- cubic double perovskite BYNO: GGA-PBEsol cell parameter a 8.409 Å, calculated density 6.171 g/cc, mean nearest-neighbor separation 2.208 Å, closest atom–atom distance 1.988 Å; vs experimental value: a = 8.436 Å, density 6.11 g/cm³
- In6N5P in P3m1: r²SCAN cell parameter a 3.634 Å, unit-cell edge length c 17.90 Å
- hexagonal intermetallic BaSn$_{3}$ in #194: GGA-PBEsol cell parameter a 7.217 Å, unit-cell edge length c 5.388 Å; vs experimental value: a = 7.254, c = 5.5 Å (hexagonal Ni3Sn type, 300 K, X-ray diffraction)
- rhombohedral antimony telluride in #166, point defect P$_{Te}$ (6-fold site), 1 of 21 replaced: PBE+D3(BJ) cell parameter a 4.237 Å, unit-cell edge length c 29.96 Å, mean distance between the dopant and its 6 nearest neighbours 2.892 Å, atomic volume change ΔΩ/Ω$_{0}$ -2.308 %
- orthorhombic W$_{2}$MoSi$_{6}$ (tungsten molybdenum silicide) in #21: GGA-PBE cell parameter a 4.616 Å, b-axis length 8.005 Å, unit-cell edge length c 6.637 Å
- rhombohedral MnSe (manganese selenide) in #166: GGA-PBEsol cell parameter a 3.758 Å, unit-cell edge length c 9.150 Å
- orthorhombic In$_{2}$GaP$_{2}$As in #44: GGA-PBEsol cell parameter a 4.103 Å, b-axis length 12.27 Å, unit-cell edge length c 5.816 Å, calculated density 4.948 g/cc, mean nearest-neighbor separation 2.437 Å, closest atom–atom distance 2.357 Å
- hexagonal Ni$_{7}$Si$_{4}$ (nickel silicide) in #187, point defect Ga$_{Si}$ (11-fold site), Ga doping level: 25%: GGA-PBEsol cell parameter a 3.857 Å, unit-cell edge length c 9.743 Å, mean distance between the dopant and its 11 nearest neighbours 2.473 Å, atomic volume change ΔΩ/Ω$_{0}$ 2.336 %